## (10-10) carborundum surface (P6₃/mmc), 9.9 Å slab
PBE+rVV10L results
electron work function: 6.06 eV
observed: SiC (phase not stated): work function = 4.4 eV

## TaWS4 (Pmma), sheet, 2 layers
optB88-vdW results
electron work function: 6.09 eV

## (001) CN₂Ti₃ surface (I4/mmm), 19.1 Å slab
DFT-PBEsol results
electron work function: 3.07 eV

## (001) Si₄TiV surface (P2/c), 6.1 Å slab
revPBE results
electron work function: 4.06 eV

## (110) Mo₂W surface (I4/mmm), 8.9 Å slab
optB88-vdW results
electron work function: 5.01 eV

## Ta2CN (Imm2), (100) surface, 6.0 Å film
DFT-PBEsol results
electron work function: 4.42 eV

## (001) rock-salt manganous oxide surface (Fm-3m), 8.7 Å slab
DFT-PBEsol results
remark: not the ground state
electron work function: 3.15 eV

## (001) α-CrO₄Sr₂ surface, 18.8 Å slab
DFT-PBEsol results
electron work function: 2.52 eV

## (001) NiRuSi₂ surface (P2₁), 9.1 Å slab
DFT-PBEsol results
electron work function: 4.45 eV

## MoCo (P4/mmm), (101) surface, 12.8 Å film
AM05 results
electron work function: 4.73 eV

## (110) CsCl-type MgRh surface, 6.5 Å slab
DFT-PBEsol results
electron work function: 4.42 eV

## (010) GeIrNiSi surface (Pmc2₁), 11.8 Å slab
DFT (r2SCAN) results
electron work function: 4.78 eV

## MnP-type PtGe (Pnma), (010) surface, 5.6 Å film
DFT-PBE results
electron work function: 4.74 eV

## (110) antifluorite dimagnesium stannide surface, 11.9 Å slab
DFT-PBEsol results
electron work function: 3.86 eV

## (110) CoGe₆NiRu surface (Imm2), 6.6 Å slab
r2SCAN+rVV10 results
electron work function: 4.88 eV

## (001) rock-salt hafnium(IV) carbide surface, 20.9 Å slab
DFT-PBEsol results
electron work function: 4.18 eV
observed: HfC (Fm-3m): work function = 4.63 eV

## (110) ordered Hf₀.₅Zr₀.₅N surface (P4/mmm), 4.5 Å slab
DFT-PBEsol results
electron work function: 2.73 eV

## (100) GeNiPtSi surface (Pmn2₁), 5.3 Å slab
DFT (LDA) results
electron work function: 4.80 eV

## (110) ordered Ta₀.₅Nb₀.₅Ru surface (P4/mmm), 10.7 Å slab
rVV10 results
electron work function: 4.78 eV

## (0001) alpha2-GaTi₃ surface, 6.9 Å slab
DFT (LDA) results
electron work function: 4.23 eV

## (100) ordered TaAs₀.₅P₀.₅ surface (Imm2), 10.1 Å slab
DFT-PBEsol results
electron work function: 4.73 eV

## 3R-MoSSe (R3m), sheet, 4 layers
r2SCAN+D3(BJ) results
remark: doubtful
electron work function: 3.73 eV

## PtNiGe2 (Pmn21), (100) surface, 7.2 Å film
DFT-PBEsol results
electron work function: 4.76 eV

## (0001) trigonal tellurium surface, 9.9 Å slab
DFT (r2SCAN) results
electron work function: 4.64 eV
observed: Te (P3121): work function = 4.8 eV (approximate value)

## (11-20) C₂NbV surface (P-6m2), 4.5 Å slab
DFT (r2SCAN) results
electron work function: 3.93 eV

## 1T-platinum(IV) selenide (P-3m1), 2D sheet, 3L
DFT-PBEsol results
electron work function: 4.80 eV

## LaRhSi3 (I4mm), (100) surface, 8.5 Å film
DFT (r2SCAN) results
electron work function: 3.98 eV

## (11-20) HfN₂W surface (P-6m2), 7.3 Å slab
revPBE results
electron work function: 3.74 eV

## (100) D022 NbPd₃ surface (I4/mmm), 7.8 Å slab
DFT-PBE results
electron work function: 4.66 eV

## (11-20) KS₂Ti surface (R-3m), 7.3 Å slab
DFT-PBEsol results
electron work function: 3.00 eV

## (001) C₃Ta₂Zr surface (Immm), 19.3 Å slab
DFT-PBE results
electron work function: 4.22 eV

## (010) ordered Zr₀.₅Ti₀.₅Si₂ surface (Amm2), 5.4 Å slab
DFT-PBEsol results
electron work function: 4.44 eV